Pb3In2O5Se in P4/mmm / PBEsol (remark: doubtful: the cell is unstable against strain in DFT) / elastic constant C11 153.7 GPa / elastic constant C12 123.7 GPa / elastic constant C13 69.41 GPa / elastic constant C33 99.07 GPa / elastic constant C44 -45.43 GPa
α-tantalum hemicarbide in P-3m1 / LDA / volume 13.3 Å³/atom; vs experimental value: volume = 13.77 Å³/atom (293 K, diffraction)
SrNiF4 in Cmcm / PBEsol (remark: doubtful) / hole mass (harmonic mean over directions) 2.786 m_e
BaMnSb2 in P4/nmm / PBEsol / largest spin moment on one atom 3.613 μB; vs experimental value: BaMnSb2 (I4/mmm): ordered moment = 3.95 μB (for Mn, at 4 K, by neutron diffraction, on a single crystal)
In2PAs in P-3m1 / PET-OMat-S (machine-learned potential) / bulk modulus 61 GPa
selenium in Pm-3m, at 1.5 GPa / WC / volume 21.3 Å³/atom; vs experimental value: Se (P21/c) at ambient pressure: volume = 28.47 Å³/atom (173 K, diffraction)
Ga5Al3Se7S in P3m1, at 1 GPa / HSE06+D3 / lattice constant a 3.708 Å / lattice constant c 31.96 Å / density 4.428 g/cm³ / mean distance to the nearest neighbour 2.426 Å / shortest distance from Se to its first shell of neighbours 2.425 Å / longest distance from Se to its first shell of neighbours 2.444 Å
CeIrGe3 in I4mm / MS1 (remark: doubtful: it includes the strain energy of another functional's geometry) / energy of formation -0.74 eV/atom